Formula; Space group; System; observed; Functional; Remark; Result
lead nickel tungstate (Pb2NiWO6); Fm-3m, No. 225; -; -; r²SCAN; -; atomic volume 12.5 Å³/atom
InGaN2; P3m1; -1% biaxial strain in the (10-10) plane; In0.5Ga0.5N (alloy, wurtzite, P63mc): band gap 1.75 eV (film, 295 K, optical absorption); PBEsol; -; calculated electronic band gap 0.33 eV
Pb2CaTa3O9; P4/mmm; +0.5% biaxial strain in the (001) plane; -; PBEsol; -; "cell parameter a 4.043 Å; c 12.04 Å; mass per unit volume 9.627 g/cm³; mean nearest-neighbour distance 2.166 Å; shortest bond length from O to its first coordination sphere 1.968 Å; longest O–neighbour distance in the first coordination sphere 2.036 Å"
L10 CuAu; P4/mmm, No. 123; pressure: 6 GPa; CuAu (P4/mmm) at ambient pressure: volume 14.39 Å³/atom (diffraction); PBE; -; atomic volume 14.4 Å³/atom
lead chloride (PbCl2); Fm-3m, No. 225; -; PbCl2 (Pnma): volume 25.91 Å³/atom (diffraction); r²SCAN; -; atomic volume 28.5 Å³/atom
Al4GaSb5; R3m, No. 160; -; Al0.8Ga0.2Sb (alloy, F-43m): band gap 1.49 eV (300 K, cast ingot, p-type 8.6e17 to 2.8e18 cm-3, optical); PBEsol; -; calculated electronic band gap 0.63 eV
ScBN2; P3m1; -; -; SevenNet-l3i5 (machine-learned potential); without LO-TO splitting; highest optical phonon frequency at Γ 1101 cm^-1
ZnCd3Se4; Pm, No. 6; +2.4% strain applied along the [100] axis; -; Stillinger-Weber (force field); -; atomic volume 26.7 Å³/atom
InCu2Mn; Fm-3m, No. 225; -; volume 14.80 Å³/atom (diffraction); MACE-MPA-0 (machine-learned potential); -; atomic volume 15.1 Å³/atom
InYN2; R-3m, No. 166; -; -; GW (G0W0@PBE); -; calculated lowest direct bandgap 2.598 eV
In4AuCu7; P2/m, No. 10; keeping the Ni7AuIn4 lattice; -; r2SCAN+rVV10; -; DOS within ~0.4 eV of EF 0.209 states/eV per atom
TiZrGe2; Cmmm; at 5 GPa; -; r²SCAN; -; atomic volume 17.0 Å³/atom